Computed values

Within MS2, pyrophanite (MnTiO3) is found to have a net magnetization of 0.0 Bohr magnetons per atom.
CdIn (space group Cmmm) was studied in rev-vdW-DF2, where its average volume per atom equals 25 A^3/atom.
Within r2SCAN, ordered Ti0.25Zr0.75O2 (space group I4/mmm) is found to have an average volume per atom of 11 A^3/atom.
HfZrTiSe6 (space group P3m1) was studied in PBEsol (remark: doubtful), where its near-Fermi-level density of states (DOS, window half-width ≈ 0.2 eV) equals 0.469 states/eV per atom.
cubic LiI was studied in PBE0@PBE, where its calculated Eg (direct) equals 6.175 eV. In the lab, LiI (Fm-3m) shows a band gap of 5.9 eV.
Within PBEsol, CuPt-ordered In0.5Ga0.5Sb (P = 8 GPa) (remark: without LO-TO splitting) is found to have a highest-frequency Γ mode without LO–TO splitting of 241 cm-1.
Ga2AlAsSb2 (space group P3m1) was studied in LDA (remark: doubtful), where its modulus of rigidity (Hill average) equals 32.92 GPa, its VRH Young's modulus equals 83.45 GPa, its C11 equals 105.9 GPa, its C12 equals 41.72 GPa, its C13 equals 30.45 GPa and its C33 equals 121.4 GPa.
Within PBEsol, ordered PbHf0.5Zr0.5O3 (space group I4/m) is found to have a ρ of 9.386 g cm⁻³, a mean NN distance of 2.184 Å, an a-axis lattice constant of 5.759 Å, a length of lattice vector c of 8.323 Å and a mean bond length between the Pb site and its 8 nearest neighbours of 2.753 Å.
Within MACE-MPA-0 (machine-learned potential), Zr3Fe4Sb2 (space group P-62m) (uniaxial [11-20] strain of +1.5%) is found to have an average volume per atom of 18 A^3/atom.
hexagonal WSi2 (space group P6222) was studied in r2SCAN, where its average volume per atom equals 13 A^3/atom. Experiment gives WSi2 (I4/mmm) a volume of 13.48 Å³/atom (diffraction).
Co2AuCu3Sn6 (space group P312) (+2.4% uniaxial strain along [11-20]) was studied in PBEsol, where its average volume per atom equals 18 A^3/atom.
Within GFN1-xTB (tight binding), AlB5As6 (space group Amm2) is found to have a frequency of the lowest Γ-point optical mode (negative values denote imaginary frequencies) of -267.7 cm-1.
WReSeTe3 (space group Pm) was studied in optB88-vdW, where its average volume per atom equals 26 A^3/atom.
Within PBE, ordered Ga0.5Al0.5P0.5Sb0.5 (space group Pmm2) (remark: doubtful: the gap is so narrow that the bands may be inverted) is found to have a hole effective mass (harmonic mean over directions) of 0.130 m₀.
Fe3Co3Ga2C (space group P4mm) was studied in PBE, where its near-Fermi-level density of states (DOS, window half-width ≈ 0.2 eV) equals 0.677 states/eV per atom, its spin polarization near EF equals -58.08 % and its largest atomic spin magnetic moment equals 2.455 Bohr magnetons.
Within r2SCAN, W3TiS4Te4 (space group Pm) (remark: doubtful: it includes the strain energy of another functional's geometry) is found to have a heat of formation of -0.5 eV atom⁻¹.
Sr3SiS (space group P3m1) was studied in revPBE, where its average volume per atom equals 39 A^3/atom.
Within Tersoff (force field), Si7C (space group P-43m) (-1.5% biaxial strain in the (001) plane) is found to have a total energy per atom referenced to zero strain of 4.386 meV/atom and a half-trace of the in-plane stress tensor (compression negative) of -2.803 GPa.
CoPtNi2Si4 (space group Pm) (+2% biaxial strain in the (010) plane) was studied in GFN1-xTB (tight binding) (remark: doubtful: it relaxed to a cell whose proportions differ from the given one's by over 8%), where its average volume per atom equals 14 A^3/atom.
Within r2SCAN, RhHgPb4 (space group I422) (uniaxial [100] strain of -0.75%) is found to have an average volume per atom of 25 A^3/atom.
Within PBE, Mn5Ge2Si (space group Pbam) is found to have a net magnetization of 1.2 Bohr magnetons per atom.
Within HSE06, ordered Cd0.5Zn0.5O (space group P3m1) (+2% (0001) biaxial strain) is found to have a calculated Eg (direct) of 1.504 eV.
Within LDA, CdSnO2 (space group P4mm) (P = 2 GPa) is found to have an average volume per atom of 15 A^3/atom.
Ag2TeO3 (space group Pma2) was studied in PBE+D4, where its calculated VBM–CBM gap equals 1.4 eV.